rhombohedral BrRb in #160 by HSE06 hybrid DFT => volume 42.5 Å³ per atom [experiment: BrRb (Fm-3m): volume 40.65 Å³/atom (diffraction)]
orthorhombic Al3As2GaP2 in #35 by BEEF-vdW => energy relative to the Amm2 order 0.240 meV/atom
Sr3RuSe6 in R-3c by GGA-PBEsol => volume 24.3 Å³ per atom
tetragonal Fe2SiSn in #123 by GGA-PBEsol => density 8.589 g/cm³, mean distance to the nearest neighbour 2.473 Å, lattice constant a 2.859 Å, lattice constant c 6.112 Å, mean distance from the Sn site to its 14 nearest neighbours 2.783 Å
wurtzite CdO, wurtzite starting geometry by SevenNet-l3i5 (machine-learned potential) => volume 17.1 Å³ per atom [experiment: CdO (Fm-3m): volume 12.94 Å³/atom (diffraction)]
tetragonal FeGeSc in #139, spin-restricted by AM05 (remark: doubtful: it includes the strain energy of another functional's geometry) => energy relative to the ferromagnetic start -0.71 meV per Fe atom
tetragonal Au4W in #139 by PBEsol+SOC => formation energy 0.15 eV per atom
TaVO4 in Pmn21 by MACE-MPA-0 (machine-learned potential) (remark: without LO-TO splitting) => highest zone-center phonon frequency 781 cm⁻¹
orthorhombic MgO3V in #63, +2.4% equibiaxial strain in (100) by PBEsol+SOC => net magnetic moment 0.20 μB per atom
Tl3SeO4F in I4/mcm by DFT-LDA => formation energy -1.05 eV per atom
trigonal Ge6SiSn5 in #156, -1% equibiaxial strain in (0001) by GFN1-xTB (tight binding) => volume 27.1 Å³ per atom
hexagonal MnMoP2 in #194 by HSE06 hybrid DFT => density of states within about 0.2 eV of the Fermi level 0.380 states/eV per atom, largest spin moment on one atom 3.458 μB
Sc5AgS8 in F-43m by LAK (remark: doubtful: it includes the strain energy of another functional's geometry) => formation energy -1.99 eV per atom
hexagonal Se2Ti in #186, at p = 4 GPa by HSE06+D3(BJ) => density of states within about 0.2 eV of the Fermi level 0.167 states/eV per atom
tetragonal Cu2HgSc3 in #123 by HSE12s => volume 18.9 Å³ per atom
orthorhombic Ag2GeS3 in #36, -2.4% axial strain in the [010] direction by r2SCAN meta-GGA => theoretical band gap 0.90 eV [experiment: unstrained Ag2GeS3 (Cmc21): band gap 1.98 eV (optical absorption edge)]